NbN (I4_1md) | PBE | theoretical density 8.116 g/cc | mean nearest-neighbor separation 2.224 Å | lattice parameter a 2.910 Å | lattice parameter c 10.33 Å | average N-site bond length (6 nearest neighbors) 2.239 Å; vs experimental value: NbN (NaCl type, Fm-3m): density 8.4 g/cm³
Ru7Ni (Im-3m) | PET-OMat-S (machine-learned potential) | lowest Γ-point phonon frequency excluding acoustic modes (imaginary reported as negative) -251.8 cm^-1
Hf2TiC3 (P2/m) | PBEsol | electronic DOS in a window of about ±0.4 eV centered on the Fermi energy 0.151 states/eV per atom
hcp Zr | PBE (remark: without LO-TO splitting) | highest Γ-point phonon frequency 150 cm^-1
CsPbClBr2 (P4/mmm), -4.5% uniaxial strain along [100], other dimensions held | PBE | hole effective mass (harmonic mean over directions) 0.152 m_0 | E_strained − E_unstrained 14.46 meV atom⁻¹ | σ (uniaxial, tension positive) -2.682 GPa
Mg2Cl3Br (P3m1) | LDA | conduction-band effective mass 0.33 m_0
W3MoFe8 (P3m1), -2% biaxial strain in the (10-10) plane | EAM (force field) | E_strained − E_unstrained 13.11 meV atom⁻¹ | mean in-plane stress σ∥ (positive = tensile) -8.314 GPa
RuMoGe2Si2 (Amm2) | PBEsol (remark: doubtful: it includes the strain energy of another functional's geometry) | ΔEf -0.24 eV per atom
Cr3WMo2N6 (Cm), -2% uniaxial strain along [010] | PBEsol | distance from Mo to its farthest first-shell neighbor 2.170 Å | mean lateral strain ε_lat 0.484 %
AuPdIn (P6_3/mmc), on the lattice of AuCuIn | LDA | electronic DOS in a window of about ±0.2 eV centered on the Fermi energy 0.309 states/eV per atom
Al2AsSb (P3m1) | r2SCAN+D3(BJ)-ATM | vt (polycrystal) 3.056 km s⁻¹ | elastic Debye temperature θD 342.3 K
Sb2S3, isolated sheet, +2% biaxial strain in its plane | PW91 | ionization potential 6.17 eV
Pt2Au2CdGe (P-6m2), at 4.5 GPa | PBE | cell volume per atom 16.9 Å³/atom
Pb2ZrTiO6 (P4/mmm) | PBE0 | computed electronic band gap 4.06 eV
TiWRu3Ni3 (Pmm2) | rSCAN | electronic DOS in a window of about ±0.2 eV centered on the Fermi energy 0.911 states/eV per atom
HfTeF2 (P4/mmm), +2% biaxial strain in the (001) plane | B3LYP | computed lowest direct bandgap 1.116 eV
NaLiMg2F6 (Amm2), at 2.5 GPa | LDA | cell volume per atom 9.7 Å³/atom
Pb2TiNbO6 (P4/mmm) | rVV10 | net magnetic moment μ 0.01 μB per atom
K2TaNbO6 (P4/mmm) | r2SCAN+rVV10 | computed electronic band gap 2.02 eV; vs experimental value: KTa0.5Nb0.5O3 (alloy): band gap 3.6 eV
ZrCl4 (P2/c) | LDA (remark: doubtful: the pseudopotential, basis or grid may have caused an error) | conduction-band effective mass 3.62 m_0
CaCuOS (Pmmm), at 4.5 GPa | CHGNet 0.3.0 (machine-learned potential) | cell volume per atom 15.4 Å³/atom
LiBi6Se8 (R-3) | revPBE (remark: doubtful: it includes the strain energy of another functional's geometry) | ΔEf -0.24 eV per atom
rocksalt PbSe | RPBE | cell volume per atom 31.0 Å³/atom; vs experimental value: volume 28.67 Å³/atom (298 K, diffraction)
RbK5Cl6 (C2/m), +2.25% biaxial strain in the (100) plane | PET-MAD-S 1.6 (machine-learned potential) | cell volume per atom 32.6 Å³/atom